Computed values

wurtzite silicon carbide
functional: PBEsol
calculated largest spacing between adjacent energy levels near the Fermi level: 2.124 eV
calculated ε(lowest unoccupied) − ε(highest occupied): 2.124 eV
observed: band gap = 3.33 eV (2H, indirect)

orthorhombic CuBSSe (I212121), Al_B, on 1 of 10 sublattice sites
functional: LDA
calculated largest spacing between adjacent energy levels near the Fermi level: 1.615 eV
calculated ε(lowest unoccupied) − ε(highest occupied): 1.615 eV

B-niobium pentoxide, Y_Nb, on 1 of 8 sublattice sites
functional: PBEsol
calculated largest spacing between adjacent energy levels near the Fermi level: 2.119 eV
calculated ε(lowest unoccupied) − ε(highest occupied): 0.000 eV
observed: undoped Nb2O5 (amorphous): band gap = 3.4 eV

tetragonal AgAlSiO4 (I-4), Ga_Si, on 1 of 5 sublattice sites
functional: r2SCAN
calculated largest spacing between adjacent energy levels near the Fermi level: 2.580 eV
calculated ε(lowest unoccupied) − ε(highest occupied): 0.000 eV

cubic calcium hexafluorosilicate (Fm-3m)
functional: DSH
calculated largest spacing between adjacent energy levels near the Fermi level: 14.70 eV
calculated ε(lowest unoccupied) − ε(highest occupied): 14.70 eV

orthorhombic Rb2PdSSe (Cmc21), V_Rb^0 (9-fold site), 30-atom supercell
functional: HSE06
calculated largest spacing between adjacent energy levels near the Fermi level: 1.773 eV
calculated ε(lowest unoccupied) − ε(highest occupied): 0.000 eV
maximum spin magnetic moment on a single atom: 0.170 Bohr magnetons

orthorhombic In3AlP2Sb2 (Cmm2)
functional: DD-r2SCANH
calculated largest spacing between adjacent energy levels near the Fermi level: 0.824 eV
calculated ε(lowest unoccupied) − ε(highest occupied): 0.824 eV

rhombohedral RbScTe2 (R3m)
functional: Hartree-Fock
calculated largest spacing between adjacent energy levels near the Fermi level: 7.575 eV
calculated ε(lowest unoccupied) − ε(highest occupied): 7.575 eV

InGa2TeSe2 (P3m1), P substituting for Te (site 2 of 2), 1 in 8
functional: DD-RSH-CAM
calculated largest spacing between adjacent energy levels near the Fermi level: 0.530 eV
calculated ε(lowest unoccupied) − ε(highest occupied): 0.047 eV
maximum spin magnetic moment on a single atom: 0.218 Bohr magnetons

Fe4TiSi3 (P4/mmm), P substituting for Si (site 1 of 3), 1 in 12
functional: HSE06
calculated largest spacing between adjacent energy levels near the Fermi level: 0.887 eV
calculated ε(lowest unoccupied) − ε(highest occupied): 0.000 eV

chalcopyrite magnesium silicon phosphide (I-42d), Sr_Mg, on 1 of 10 sublattice sites
functional: mTASK
calculated largest spacing between adjacent energy levels near the Fermi level: 2.446 eV
calculated ε(lowest unoccupied) − ε(highest occupied): 2.446 eV
observed: undoped MgSiP2 (chalcopyrite, I-42d): band gap = 2.34 eV (UV-vis-NIR transmittance)

monoclinic Mg4SnSiO8 (C2/m), Sn_Mg^0 (4-fold site), 28-atom supercell
functional: HSE06
calculated largest spacing between adjacent energy levels near the Fermi level: 2.758 eV
calculated ε(lowest unoccupied) − ε(highest occupied): 2.758 eV

triclinic InGa6P7 (P1), V_P^0 (site 3 of 4), 28-atom supercell
functional: HSE06
calculated largest spacing between adjacent energy levels near the Fermi level: 1.082 eV
calculated ε(lowest unoccupied) − ε(highest occupied): 0.000 eV

monoclinic Cs2HfF4Cl2 (C2/m)
functional: evGW0@r2SCAN
calculated largest spacing between adjacent energy levels near the Fermi level: 9.189 eV
calculated ε(lowest unoccupied) − ε(highest occupied): 9.189 eV

rhombohedral BaSr8As6 (R-3)
functional: HSE06
calculated largest spacing between adjacent energy levels near the Fermi level: 1.089 eV
calculated ε(lowest unoccupied) − ε(highest occupied): 1.089 eV

monoclinic Ag4Cd2Sn2Te7Se (Cm), two widely spaced dopants
functional: LAK
calculated largest spacing between adjacent energy levels near the Fermi level: 0.309 eV
calculated ε(lowest unoccupied) − ε(highest occupied): 0.309 eV